First-principles data

Q: What does GGA-PBEsol give for Ni$_{2}$PtPd (Pmm2, No. 25) (cell parameters taken from FePtNi$_{2}$)?
A: The mean NN distance is 2.522 Å and the avg. NN distance at the Pd site (12 neighbors) is 2.579 Å.

Task: estimate the r²SCAN+rVV10 result for Ge$_{4}$Se$_{3}$Te (Pm, No. 6) (-1.2% (001) biaxial strain).
Answer: volume per atom 25 Å3/atom

Task: estimate the GGA-PBE result for L12 FePd$_{3}$ (Pm-3m, No. 221) (remark: doubtful).
Answer: average v$_{F}$ 2.906 10⁵ m/s

Q: What does r2SCAN meta-GGA give for K3SbCl6 (Fm-3m)?
A: The electron effective mass m* is 0.69 mₑ.

Q: What does GFN1-xTB (tight binding) give for inverse spinel MgGa2O4 (Imma) (-1.6% uniaxial strain along [010])?
A: The strain energy is 1.260 meV atom⁻¹ and the longitudinal stress in uniaxial tension (+) or compression (−) is -2.419 GPa.

Q: What does Stillinger-Weber (force field) give for Zn$_{2}$SSe (P3m1, No. 156) (under uniaxial strain of +2% in the [11-20] direction, other dimensions fixed) (remark: without LO-TO splitting)?
A: The highest phonon wavenumber at q = 0 (without LO–TO splitting) is 438 cm^-1.

Q: What does GGA-PBE give for NiPtFeMn (Pmm2, No. 25) ((001)-plane biaxial strain: -1.5%, cell clamped out of plane)?
A: The mean NN distance is 2.574 Å, the shortest Mn–X distance (X in the first shell) is 2.578 Å and the distance from manganese to the furthest atom in its first coordination sphere is 2.818 Å.

Task: estimate the DFT-LDA result for MoW$_{2}$Zr (P2/m, No. 10) (at 20 GPa).
Answer: electronic density of states near the Fermi level (within about 0.2 eV) 0.659 states/eV per atom and average v$_{F}$ 5.740 10⁵ m/s

Q: What does RPBE give for Zr2Ti2Pt3Si5 (C2)?
A: The calculated electronic band gap is 0.0 eV.

Q: What does vdW-DF-C09 give for Sc2AgSiN4 (P-6m2) (remark: doubtful: it includes the strain energy of another functional's geometry)?
A: The heat of formation is -1.1 eV atom⁻¹.

Task: estimate the MACE-MPA-0 (machine-learned potential) result for In2PAs (F-43m).
Answer: volume per atom 28 Å3/atom

Q: What does r2SCAN meta-GGA give for NbTaY$_{2}$O$_{8}$ (C2, No. 5)?
A: The volume per atom is 12 Å3/atom.

Q: What does GGA-PBEsol give for ZnPtHf$_{4}$ (C2/m, No. 12) (cell parameters taken from Hf$_{4}$PtCd)?
A: The electronic density of states near the Fermi level (within about 0.2 eV) is 0.647 states/eV per atom.

Q: What does GGA-PBE give for MoW (Cmme, No. 67) (-0.75% (001) biaxial strain)?
A: The electronic density of states near the Fermi level (within about 0.2 eV) is 0.545 states/eV per atom, the average v$_{F}$ is 7.466 10⁵ m/s, the strain energy is 2.523 meV atom⁻¹ and the average in-plane stress (tensile positive) is -3.809 GPa.

Task: estimate the DFT-LDA result for cuprostibite (dicopper antimonide) (remark: doubtful: it includes the strain energy of another functional's geometry).
Answer: heat of formation 0.0 eV atom⁻¹
When it is measured, the formation enthalpy is -2.75 kcal/mol.

Task: estimate the PET-OMat-S (machine-learned potential) result for zinc-blende BP (F-43m) (+2.25% biaxial strain in the (001) plane, other dimensions held) (remark: without LO-TO splitting).
Answer: highest phonon wavenumber at q = 0 (without LO–TO splitting) 768 cm^-1
In the lab, unstrained BP (zinc blende, F-43m) shows a highest zone-centre phonon of 794 cm⁻¹ (300 K, Raman scattering).